Simulation summary

PET-OMat-S (machine-learned potential) predicts that PtAg4 (Im-3m) (remark: without LO-TO splitting) has a highest phonon wavenumber at q = 0 (without LO–TO splitting) of 219 cm⁻¹.

LDA predicts that TaNSe (P21/c) (remark: without LO-TO splitting) has a highest phonon wavenumber at q = 0 (without LO–TO splitting) of 736 cm⁻¹.

PBEsol gives LaPO4 (lanthanum orthophosphate) (I41/amd) (remark: without LO-TO splitting) a highest phonon wavenumber at q = 0 (without LO–TO splitting) of 998 cm⁻¹. When LaPO4 (P21/c) is measured, the highest zone-centre phonon is 1092 cm⁻¹ (powder, 295 K, infrared absorption).

MACE-MPA-0 (machine-learned potential) gives TiMoPt3Co3 (P-4m2) (remark: without LO-TO splitting) a highest phonon wavenumber at q = 0 (without LO–TO splitting) of 248 cm⁻¹.

PBE predicts that SnPbSe2 (R-3m) (-3.6% (10-10) biaxial strain, out-of-plane dimension fixed) (remark: without LO-TO splitting) has a highest phonon wavenumber at q = 0 (without LO–TO splitting) of 152 cm⁻¹.

PET-OMat-S (machine-learned potential) gives a sheet of BiSbSe3 (remark: without LO-TO splitting) a highest phonon wavenumber at q = 0 (without LO–TO splitting) of 193 cm⁻¹.

PET-OMat-S (machine-learned potential) predicts that L10 CoPt (remark: without LO-TO splitting) has a highest phonon wavenumber at q = 0 (without LO–TO splitting) of 206 cm⁻¹.

PBE+D3 gives GeSSe (P3m1) (remark: without LO-TO splitting) a highest phonon wavenumber at q = 0 (without LO–TO splitting) of 350 cm⁻¹.

SevenNet-0 (machine-learned potential) predicts that InScO3 (C2/m) (remark: without LO-TO splitting) has a highest phonon wavenumber at q = 0 (without LO–TO splitting) of 621 cm⁻¹.

PBE gives Si5Ge3 (P-43m) (remark: without LO-TO splitting) a highest phonon wavenumber at q = 0 (without LO–TO splitting) of 454 cm⁻¹.

PBE+D3(BJ) predicts that 1T-hafnium diselenide (+1.6% (0001) biaxial strain, out-of-plane dimension fixed) (remark: without LO-TO splitting) has a highest phonon wavenumber at q = 0 (without LO–TO splitting) of 211 cm⁻¹.

MACE-MPA-0 (machine-learned potential) predicts that LiCaMg2 (P4/mmm) (+3.6% (001) biaxial strain, out-of-plane dimension fixed) (remark: without LO-TO splitting) has a highest phonon wavenumber at q = 0 (without LO–TO splitting) of 265 cm⁻¹.

PBEsol predicts that RbKSn2O3 (R-3m) (+1% biaxial strain parallel to (0001)) (remark: without LO-TO splitting) has a highest phonon wavenumber at q = 0 (without LO–TO splitting) of 662 cm⁻¹.

PET-OMat-S (machine-learned potential) gives AgInSn (Cm) (remark: without LO-TO splitting) a highest phonon wavenumber at q = 0 (without LO–TO splitting) of 133 cm⁻¹.

vdW-DF2 predicts that Na2PbO2 (C2/c) (remark: without LO-TO splitting) has a highest phonon wavenumber at q = 0 (without LO–TO splitting) of 465 cm⁻¹.

PBEsol predicts that Li2CdSnS4 (Pmn21) (+3.6% biaxial strain in the (001) plane) (remark: without LO-TO splitting) has a highest phonon wavenumber at q = 0 (without LO–TO splitting) of 371 cm⁻¹.

MACE-MPA-0 (machine-learned potential) gives MgCr4Se8 (R3m) (remark: doubtful; without LO-TO splitting) a highest phonon wavenumber at q = 0 (without LO–TO splitting) of 237 cm⁻¹.

PBEsol gives ScAlO3 (R3c) (-2.4% uniaxial strain along [0001]) (remark: without LO-TO splitting) a highest phonon wavenumber at q = 0 (without LO–TO splitting) of 717 cm⁻¹.

PET-MAD-S 1.6 (machine-learned potential) gives InGa2Al2P5 (R3m) (remark: without LO-TO splitting) a highest phonon wavenumber at q = 0 (without LO–TO splitting) of 470 cm⁻¹.

r2SCAN gives Ge3Si (P-4m2) (-2% biaxial strain parallel to (100)) (remark: without LO-TO splitting) a highest phonon wavenumber at q = 0 (without LO–TO splitting) of 417 cm⁻¹.

PET-MAD-S 1.6 (machine-learned potential) predicts that Ru3Rh (Pm-3m) (remark: without LO-TO splitting) has a highest phonon wavenumber at q = 0 (without LO–TO splitting) of 173 cm⁻¹.

PET-OMat-S (machine-learned potential) predicts that InGaPAs (R3m) (-0.5% biaxial strain parallel to (0001)) (remark: without LO-TO splitting) has a highest phonon wavenumber at q = 0 (without LO–TO splitting) of 305 cm⁻¹.

optB88-vdW gives WMoSe2Te2 (P-6m2) (remark: without LO-TO splitting) a highest phonon wavenumber at q = 0 (without LO–TO splitting) of 318 cm⁻¹.

PET-OMat-S (machine-learned potential) predicts that TaNbC2 (P-6m2) (remark: without LO-TO splitting) has a highest phonon wavenumber at q = 0 (without LO–TO splitting) of 660 cm⁻¹.

r2SCAN gives In2GaAlN4 (Cm) (remark: without LO-TO splitting) a highest phonon wavenumber at q = 0 (without LO–TO splitting) of 699 cm⁻¹.

PBEsol gives löllingite-type ruthenium diarsenide (uniaxial [010] strain of +1%) (remark: without LO-TO splitting) a highest phonon wavenumber at q = 0 (without LO–TO splitting) of 301 cm⁻¹.

PBEsol gives CuCd (Pm-3m) (+1.5% biaxial strain in the (001) plane) (remark: without LO-TO splitting) a highest phonon wavenumber at q = 0 (without LO–TO splitting) of 170 cm⁻¹.

PET-OMat-S (machine-learned potential) predicts that ZrSiS4 (R-3m) (remark: without LO-TO splitting) has a highest phonon wavenumber at q = 0 (without LO–TO splitting) of 413 cm⁻¹.

PBEsol predicts that Hg2Mg2S3Se (P3m1) (remark: without LO-TO splitting) has a highest phonon wavenumber at q = 0 (without LO–TO splitting) of 343 cm⁻¹.

MACE-MPA-0 (machine-learned potential) predicts that Ga3AlP2Sb2 (Amm2) (remark: without LO-TO splitting) has a highest phonon wavenumber at q = 0 (without LO–TO splitting) of 382 cm⁻¹.

PET-OMat-S (machine-learned potential) gives Mo3Cr3Ge2 (R32) (remark: without LO-TO splitting) a highest phonon wavenumber at q = 0 (without LO–TO splitting) of 273 cm⁻¹.

PBEsol predicts that HfMoN2 (P-6m2) (+2% biaxial strain in the (0001) plane) (remark: without LO-TO splitting) has a highest phonon wavenumber at q = 0 (without LO–TO splitting) of 551 cm⁻¹.